[r2SCAN+rVV10] Hf2Sn [Cmmm], +1% biaxial strain in the (100) plane: density of states within about 0.2 eV of the Fermi energy = 0.617 states/eV per atom, strain energy = 1.851 meV/atom, average in-plane normal stress (+ tensile, − compressive) = 1.360 GPa
[optB88-vdW] IrPt3Rh4 [No. 166], under 4.5 GPa pressure: density of states within about 0.2 eV of the Fermi energy = 1.594 states/eV per atom
[DFT-LDA] HfYB4 [No. 47]: density of states within about 0.2 eV of the Fermi energy = 0.200 states/eV per atom
[HSE12] LaCu4 [I4/mmm]: density of states within about 0.2 eV of the Fermi energy = 0.354 states/eV per atom
[r2SCAN meta-GGA] NiAl4Ga [No. 123]: density of states within about 0.2 eV of the Fermi energy = 0.227 states/eV per atom
[rSCAN] Ag3Bi [Pmmn], on the lattice of Ag3Sb: density of states within about 0.2 eV of the Fermi energy = 0.260 states/eV per atom
[MGGAC] TiO [No. 189], (10-10) plane strained biaxially by -2.4%: density of states within about 0.2 eV of the Fermi energy = 0.088 states/eV per atom
[HSE06 hybrid DFT] Ti3Co [Immm], +4.5% shear strain between [100] and [001]: density of states within about 0.2 eV of the Fermi energy = 0.764 states/eV per atom, mean Fermi velocity ⟨vF⟩ = 3.330 10⁵ m/s, strain energy = 6.731 meV/atom, stress in shear = 3.242 GPa
[DFT (PBEsol)] TaMoAu2 [No. 47]: density of states within about 0.2 eV of the Fermi energy = 0.881 states/eV per atom, mean Fermi velocity ⟨vF⟩ = 4.317 10⁵ m/s, Voigt–Reuss–Hill shear modulus = 79.57 GPa, Young's modulus (Voigt–Reuss–Hill average) = 213.9 GPa, polarization-averaged intraband plasma energy = 6.120 eV, direction-averaged resistivity scaling figure of merit (ρ0λ) = 7.265 10⁻¹⁶ Ω m²
[OFR2] TiAu2Zn [No. 123]: density of states within about 0.2 eV of the Fermi energy = 0.800 states/eV per atom, mean Fermi velocity ⟨vF⟩ = 4.714 10⁵ m/s
[WC] ThCr2Si2-type LaCo2P2 [No. 139], under 6 GPa pressure: density of states within about 0.2 eV of the Fermi energy = 0.643 states/eV per atom, spin polarization P close to the Fermi level = 31.99 %, largest atomic spin magnetic moment = 0.520 μB; vs observed: LaCo2P2 (tetragonal, I4/mmm) at ambient pressure: ordered moment 0.4 μB (for Co)
[rSCAN] La2YO3 [No. 164], (0001) plane strained biaxially by -1.2%: density of states within about 0.2 eV of the Fermi energy = 0.465 states/eV per atom, strain energy = 2.382 meV/atom, average in-plane normal stress (+ tensile, − compressive) = -1.942 GPa
[r2SCAN+D3(BJ)] LiO8 [No. 8], +3% shear, axes [010] and [100]: density of states within about 0.2 eV of the Fermi energy = 0.283 states/eV per atom
[DFT (PBEsol)] Pt6InGe [No. 123]: density of states within about 0.2 eV of the Fermi energy = 0.516 states/eV per atom, Voigt–Reuss–Hill shear modulus = 69.85 GPa, Young's modulus (Voigt–Reuss–Hill average) = 190.7 GPa, stiffness matrix element C11 = 302.5 GPa, stiffness matrix element C12 = 210.9 GPa, stiffness matrix element C13 = 193.3 GPa
[rev-vdW-DF2] WPt8 [No. 139]: density of states within about 0.2 eV of the Fermi energy = 0.926 states/eV per atom
[r2SCAN meta-GGA] YTiIr2 [P4/mmm]: density of states within about 0.2 eV of the Fermi energy = 0.752 states/eV per atom, mean Fermi velocity ⟨vF⟩ = 3.282 10⁵ m/s, polarization-averaged intraband plasma energy = 4.410 eV, Drude plasma frequency for light polarized in the basal plane = 4.215 eV, c-axis Drude plasma frequency = 4.777 eV, direction-averaged resistivity scaling figure of merit (ρ0λ) = 11.98 10⁻¹⁶ Ω m²
[DFT (PBEsol)] Ga2AlNSb2 [Imm2]: density of states within about 0.2 eV of the Fermi energy = 0.137 states/eV per atom
[HSE03] alpha-Ti [No. 194], (10-10) plane strained biaxially by +1.5%: density of states within about 0.2 eV of the Fermi energy = 0.677 states/eV per atom, mean Fermi velocity ⟨vF⟩ = 3.659 10⁵ m/s
[r2SCAN meta-GGA] NiO2F [C2221]: density of states within about 0.2 eV of the Fermi energy = 0.513 states/eV per atom
[HSE06 hybrid DFT] Ir2ZnGe [No. 123]: density of states within about 0.2 eV of the Fermi energy = 0.217 states/eV per atom, Voigt–Reuss–Hill shear modulus = 51.55 GPa, Young's modulus (Voigt–Reuss–Hill average) = 144.2 GPa, stiffness matrix element C11 = 334.0 GPa, stiffness matrix element C12 = 203.4 GPa, stiffness matrix element C13 = 193.7 GPa
[r2SCAN+rVV10] SrNiCuZn [No. 160]: density of states within about 0.2 eV of the Fermi energy = 0.486 states/eV per atom, mean Fermi velocity ⟨vF⟩ = 5.163 10⁵ m/s
[LAK] NbRuIrMo [No. 47]: density of states within about 0.2 eV of the Fermi energy = 0.966 states/eV per atom, mean Fermi velocity ⟨vF⟩ = 5.439 10⁵ m/s
[AM05] In2Al [No. 123]: density of states within about 0.2 eV of the Fermi energy = 0.438 states/eV per atom
[HISS+SOC] MoCo2 [No. 63], under 15 GPa pressure: density of states within about 0.2 eV of the Fermi energy = 0.477 states/eV per atom